Simulation summary

## sulfurous anhydride (SO₂) (space group No. 41)
rVV10 results
remark: without LO-TO splitting
highest zone-center phonon frequency: 1223 cm⁻¹
experiment: highest zone-centre phonon 1322 cm⁻¹ (infrared absorption)

## K₂ZnO₂ (space group No. 72)
GGA-PBEsol results
remark: without LO-TO splitting
highest zone-center phonon frequency: 479 cm⁻¹

## Rh₂AgGe (space group No. 123)
GGA-PBEsol results
remark: without LO-TO splitting
highest zone-center phonon frequency: 272 cm⁻¹

## LaInSi₂ (space group No. 164), -4.5% biaxial strain in (112̄0), no Poisson relaxation
GGA-PBEsol results
remark: without LO-TO splitting
highest zone-center phonon frequency: 378 cm⁻¹

## HgTe (space group F-43m), +2% uniaxial strain along [111], other dimensions held
SG4 results
remark: without LO-TO splitting
highest zone-center phonon frequency: 105 cm⁻¹
experiment: HgTe (zinc blende, F-43m): highest zone-centre phonon 116 cm⁻¹ (film, 1.5 K, resonant Raman scattering)

## Ba₂SrSnO (space group No. 123)
GGA-PBEsol results
remark: without LO-TO splitting
highest zone-center phonon frequency: 202 cm⁻¹

## Ag₃TiF₇ (space group No. 160), -1% uniaxial strain parallel to [112̄0]
GGA-PBEsol results
remark: without LO-TO splitting
highest zone-center phonon frequency: 538 cm⁻¹

## RbCd₄P₂As (space group No. 166), (0001) in-plane biaxial strain of +1%
BEEF-vdW results
remark: without LO-TO splitting
highest zone-center phonon frequency: 254 cm⁻¹